First-principles data

PET-OMat-S (machine-learned potential) run on orthorhombic In2GaPSb2 (Imm2) finished: volume per atom = 31 Å3/atom
PBE run on trigonal MgCd2Zn3O6 (P3m1) finished: volume per atom = 14 Å3/atom
PBEsol run on monoclinic ordered Al0.5In0.5N (P2/m), P2/m ordered phase, 67% dissimilar pairs finished: volume per atom = 11 Å3/atom
PBEsol run on W8SiCN6 (Fmm2), -2% uniaxial strain along [100] finished: volume per atom = 11 Å3/atom
r2SCAN run on SnSb7 (R-3) finished: volume per atom = 30 Å3/atom
GFN1-xTB (tight binding) run on trigonal ordered Sn0.2Si0.8C (P3m1), -1.2% isotropic strain within the (0001) plane finished: volume per atom = 11 Å3/atom
PBEsol run on orthorhombic PdNiGe2 (Pmn2_1) finished: volume per atom = 15 Å3/atom
PBEsol run on CaCdAsI (P-6m2) finished: volume per atom = 34 Å3/atom
LDA run on trigonal ordered ReS0.5Te1.5 (P-3m1) finished: volume per atom = 21 Å3/atom
GFN1-xTB (tight binding) run on Bi3SbSe3Te3 (R3m) finished: volume per atom = 28 Å3/atom
PBE run on rocksalt tantalum(IV) carbide finished: volume per atom = 11 Å3/atom [measured: volume = 11.04 Å³/atom (diffraction)]
CHGNet 0.3.0 (machine-learned potential) run on monoclinic ordered Zr0.5Ti0.5O2 (P2/c) finished: volume per atom = 13 Å3/atom
SevenNet-l3i5 (machine-learned potential) run on rhombohedral CoPdGe2Si2 (R-3m) finished: volume per atom = 15 Å3/atom
PBE run on cubic PtFe (Pm-3m) (remark: not the ground state) finished: volume per atom = 14 Å3/atom [measured: PtFe (P4/mmm): volume = 13.70 Å³/atom (diffraction)]
PET-MAD-S 1.6 (machine-learned potential) run on orthorhombic Nb2O5 (diniobium pentoxide) (Cmmm) finished: volume per atom = 14 Å3/atom [measured: Nb2O5 (C2/c): volume = 11.91 Å³/atom (diffraction)]
LDA run on CrN (I4/mmm), -1.2% biaxial strain in the (001) plane finished: volume per atom = 8 Å3/atom [measured: unstrained CrN (Fm-3m): volume = 8.92 Å³/atom (diffraction)]
PET-OMAD-S (machine-learned potential) run on trigonal HfZrMo4N6 (P312) finished: volume per atom = 10 Å3/atom
MACE-MPA-0 (machine-learned potential) run on monoclinic TaSbO5 (P2/m), +2.4% isotropic strain within the (001) plane finished: volume per atom = 15 Å3/atom
PBEsol run on L12 HfRh3, -3.6% isotropic strain within the (001) plane finished: volume per atom = 14 Å3/atom [measured: unstrained HfRh3 (Pm-3m): volume = 14.96 Å³/atom (diffraction)]
PBEsol run on SnC (P63mc) finished: volume per atom = 16 Å3/atom
PET-OMat-S (machine-learned potential) run on rhombohedral AuVO2 (R-3m) finished: volume per atom = 16 Å3/atom
PBE run on orthorhombic ordered Hf0.5Ti0.5Si2 (Amm2), -1.5% isotropic strain within the (001) plane finished: volume per atom = 15 Å3/atom
MACE-MPA-0 (machine-learned potential) run on orthorhombic Ni3Fe (Pmmn) finished: volume per atom = 11 Å3/atom [measured: Ni3Fe (Pm-3m): volume = 11.14 Å³/atom (diffraction)]
r2SCAN run on Cs3Sr (Pm-3m) finished: volume per atom = 98 Å3/atom
MACE-MPA-0 (machine-learned potential) run on tetragonal Zr2SnHfO8 (I-42m) finished: volume per atom = 12 Å3/atom
LDA run on AgCuAl6 (P4/mmm), +0.8% biaxial strain in the (001) plane finished: volume per atom = 15 Å3/atom
PET-OMat-S (machine-learned potential) run on orthorhombic RuSbAs (Pmn2_1), +2% isotropic strain within the (010) plane finished: volume per atom = 20 Å3/atom
MACE-MPA-0 (machine-learned potential) run on calcite-type nitrate of soda finished: volume per atom = 13 Å3/atom [measured: volume = 12.50 Å³/atom (diffraction)]
PET-OMAD-S+D3(BJ) (machine-learned potential) run on monoclinic ordered Hf0.5Zr0.5Cl4 (P2), +0.5% isotropic strain within the (001) plane finished: volume per atom = 26 Å3/atom
PBEsol run on In4GaAlSb6 (Cm) finished: volume per atom = 33 Å3/atom
SCAN run on rhombohedral LiSbO3 (lithium metaantimonate) (R-3), -4.5% isotropic strain within the (11-20) plane finished: volume per atom = 10 Å3/atom [measured: unstrained LiSbO3 (Pnna): volume = 10.78 Å³/atom (diffraction)]
PET-OMat-S (machine-learned potential) run on NiRu (Pmm2) finished: volume per atom = 12 Å3/atom